Computed values

hcp Y (space group P63/mmc) by r2SCAN => formation energy 0.0 eV per atom
cubic Mg3TiNi2 (space group Fd-3m) by r2SCAN => resistivity ρ at 300 K 31 μΩ·cm
triclinic CuV2O6 (space group P-1), (010) slab by r2SCAN (remark: perhaps lowered by a distortion) => γ_surf 0.6 J m-2
rhombohedral Pt2Cu3 (space group R-3m), (0001) slab by r2SCAN => γ_surf 1.6 J m-2
rhombohedral Ti6VO12 (space group R-3) by r2SCAN => net spin moment 0.3 μ_B/atom
monoclinic ordered AgTe0.5S1.5 (space group Cc) by strained cells' stresses (r²SCAN+rVV10) => longitudinal modulus used as AMSET input 47 GPa
trigonal CaBi2O6 (space group P-31m) by r2SCAN => formation energy -1.5 eV per atom
triclinic ZnMoO4 (space group P-1) by r²SCAN with independent particles and HSE06's gap, where absorption reaches 1 per μm (remark: by direct transitions alone, 0.07 eV above the indirect gap) => optical absorption edge taken at α = 1 μm⁻¹ 5.38 eV
orthorhombic LaHf2F11 (space group Ibam) by HSE06 => calculated minimum direct band gap 9.14 eV
Ba2HfO4 (space group I4/mmm) by an optimally tuned hybrid (PBE-based) => tuned fraction of short-range exact exchange 24.1 %, spread of the Wannier function used for tuning 1.62 Å²
monoclinic Cs2PaF7 (space group C2/c) by HSE06, on the structure from r²SCAN => HSE06 electronic dielectric constant 2.40
NbI2Br2 (space group Immm) by AMSET without the carriers' screening of phonons (r²SCAN's bands fitted to HSE06's, with spin-orbit coupling) => μp at 900 K from AMSET 1 cm2/V·s, peak thermoelectric power factor (PF) for holes calculated with AMSET at 900 K 7.3 μW/(cm K²), p-type Seebeck coefficient S (10¹⁹ cm⁻³, 900 K, AMSET) 641 μV K⁻¹, dimensionless figure of merit at 900 K, optimized over hole concentration, for an assumed phonon thermal conductivity 0.57, AMSET-calculated p-type mobility at 900 K along the axis with the second-highest mobility 1 cm2/V·s, 1/τ_POP (holes, pure crystal, 900 K) 451.0 per ps
pyrochlore La2Hf2O7 (space group Fd-3m), temperature: 300 by Boltzmann equation in r²SCAN => orientation-averaged phonon thermal conductivity at 300 K from r²SCAN Boltzmann transport calculations 2.83 W m-1 K-1, minimum over directions of the lattice thermal conductivity κl at 300 K from r2SCAN Boltzmann transport 2.83 W m-1 K-1, max-to-min anisotropy ratio of the phonon thermal conductivity at 300 K from r²SCAN BTE calculations 1.00, mean fractional phonon linewidth ⟨Γ/ω⟩ at T = 300 K from r²SCAN 4.2 %, relative coherence contribution to the lattice thermal conductivity at 300 K (r2SCAN) 20.6 %
Ca2Cr2O5 (space group Ima2) by r²SCAN+U => ρ_calc 3.98 g cm⁻³, E_compound − E_competing phases 157 meV per atom
Zr2RhCu (space group Fm-3m) by r²SCAN+rVV10 => ωp (E ∥ a) 5.02 eV, intraband plasma frequency for b-axis polarisation 5.02 eV, c-axis plasma frequency 5.02 eV, ωp (maximum over directions) 5.02 eV
monoclinic Ag2CdSiS4 (space group Pc), temperature: 600, bands: hse06, carriers: electrons, doping: 19 by AMSET without the carriers' screening of phonons (r²SCAN's bands fitted to HSE06's, with spin-orbit coupling) => n-type carrier mobility at 600 K computed with AMSET 57 cm2/V·s, μe (AMSET, 600 K, second-best axis) 55 cm2/V·s, Fröhlich scattering fraction for electrons in the impurity-free crystal at 600 K 93 %, 1/τ_POP (electrons, pure crystal, 600 K) 115.8 per ps, AMSET carrier mobility at an n-type doping level of 10¹⁹ cm⁻³ and T = 600 K 47 cm2/V·s, electron conductivity σn at 600 K (10¹⁹ electrons/cm³, AMSET) 75 S/cm
K2LiAlAs2 (space group Ibam) by r²SCAN+rVV10 => calculated minimum direct band gap 2.20 eV
Y4ScMg3 (space group P4/mmm) by r2SCAN => formation energy -0.1 eV per atom
orthorhombic CaPtCd (space group Pnma) by r2SCAN => formation energy -0.8 eV per atom
trigonal LaTiSbO6 (space group P312), (10-11) slab by r2SCAN => γ_surf 1.0 J m-2
cubic Nb3Mo (space group Pm-3m) by r2SCAN => formation energy 0.4 eV per atom
Cu2ZnSiS4 (space group Pmn21) by r²SCAN+rVV10 => K0 90 GPa
tetragonal ZnAl2GeN4 (space group I-42m) by fully quasi-harmonic phonons in HSE06 (with r²SCAN's k-mesh correction) => full-QHA orientation-averaged linear expansion coefficient αL at 300 K with the HSE06 hybrid functional 3.5 ×10⁻⁶ K⁻¹
orthorhombic MgGaO(BO3) (space group Pnma) by r2SCAN => lattice thermal conductivity along the most conductive direction at 300 K (BTE, r2SCAN) 10.36 W m-1 K-1
orthorhombic NaTl (space group Cmcm), (100) slab by r²SCAN+rVV10 => WF 2.6 eV
δ′-Ti2N by r2SCAN => phonon-limited resistivity at 300 K along the most conductive direction (r2SCAN, with any spin-orbit correction) 35.01 μΩ·cm
trigonal MgZnSeS (space group P3m1) by AMSET without the carriers' screening of phonons (r²SCAN's bands fitted to HSE06's, with spin-orbit coupling) => Fröhlich scattering fraction for electrons in the impurity-free crystal at 900 K 95 %, best-to-worst-axis S²σ ratio at 900 K from AMSET, at the electron concentration that maximizes the best-axis S²σ 1.4, maximum n-type power factor along the best axis at 900 K (AMSET) 4.5 μW/(cm K²), electron conductivity σn at 900 K (10¹⁹ electrons/cm³, AMSET) 64 S/cm, AMSET carrier mobility at an n-type doping level of 10¹⁹ cm⁻³ and T = 900 K 40 cm2/V·s
orthorhombic HoNi2B (space group Pnma) by r²SCAN+rVV10 (remark: 4f moments left out) => net spin moment 0.0 μ_B/atom
monoclinic LiCa3Zr3TaO12 (space group P2_1) by r2SCAN => K0 151 GPa
double perovskite Sr2InOsO6 by r2SCAN => cell volume per atom 13 Å³/atom
triclinic Ga2Ti2O7 (space group P-1) by r²SCAN, Reuss's bound at 300 K => r2SCAN Reuss-averaged bulk modulus at 300 K 196.5 GPa
tetragonal DyNbO4 by PBE0 (remark: 4f levels left out) => calculated Eg 6.3 eV; vs experiment: DyNbO4 (monoclinic fergusonite, C2/c): band gap = 4.93 eV (powder, UV-vis diffuse reflectance)